DFT results

MACE-MPA-0 (machine-learned potential) predicts that PbCdSTe [R3m] has a lowest q = 0 optical phonon frequency ν_opt (minus sign if imaginary) of 17.78 cm-1.

DFT-PBEsol predicts that rocksalt NaF (-1.6% equibiaxial strain in (001)) has a lowest q = 0 optical phonon frequency ν_opt (minus sign if imaginary) of 225.4 cm-1, a direction-averaged optical dielectric constant of 1.889, a mean long-wavelength refractive index of 1.374 and a ne − no of 0.004. In the lab, unstrained NaF (Fm-3m) shows an electronic permittivity of 1.74 and a refractive index of 1.3255 (at 589 nm, 293 K).

DFT (r2SCAN) gives CsBrF2 [R-3m] a lowest q = 0 optical phonon frequency ν_opt (minus sign if imaginary) of 51.83 cm-1.

DFT (r2SCAN) gives BaRu3Ni2 intermetallic [P6/mmm] a lowest q = 0 optical phonon frequency ν_opt (minus sign if imaginary) of -156.0 cm-1.

DFT (r2SCAN) gives LiBa2AgP2 (lithium barium silver phosphide) [P-6m2] a lowest q = 0 optical phonon frequency ν_opt (minus sign if imaginary) of 66.96 cm-1.

PET-MAD-S 1.6 (machine-learned potential) predicts that SrLuF5 (strontium lutetium fluoride) [Immm] has a lowest q = 0 optical phonon frequency ν_opt (minus sign if imaginary) of -42.13 cm-1.

SevenNet-l3i5 (machine-learned potential) gives AgIn5 intermetallic [I4/mcm] a lowest q = 0 optical phonon frequency ν_opt (minus sign if imaginary) of 25.17 cm-1.

MACE-MPA-0 (machine-learned potential) gives Mn2PbAl [P4/mmm] (remark: doubtful: it relaxed to a cell whose proportions differ from the given one's by over 8%) a lowest q = 0 optical phonon frequency ν_opt (minus sign if imaginary) of 76.32 cm-1.

PET-OMat-S+D3(BJ) (machine-learned potential) gives HfSn2S2Se4 [Cm] a lowest q = 0 optical phonon frequency ν_opt (minus sign if imaginary) of 42.29 cm-1.

DFT-PBEsol gives MnFe3Al4 intermetallic [P4/mmm] a lowest q = 0 optical phonon frequency ν_opt (minus sign if imaginary) of 135.0 cm-1.

PET-OMat-S (machine-learned potential) gives Si3NbC2N2 [R3m] a lowest q = 0 optical phonon frequency ν_opt (minus sign if imaginary) of -178.1 cm-1.

r²SCAN+D3(BJ) predicts that HfSnSe4 (hafnium tin selenide) [P-3m1] ((0001) plane strained biaxially by +2%, remaining dimensions unchanged) has a lowest q = 0 optical phonon frequency ν_opt (minus sign if imaginary) of 19.17 cm-1.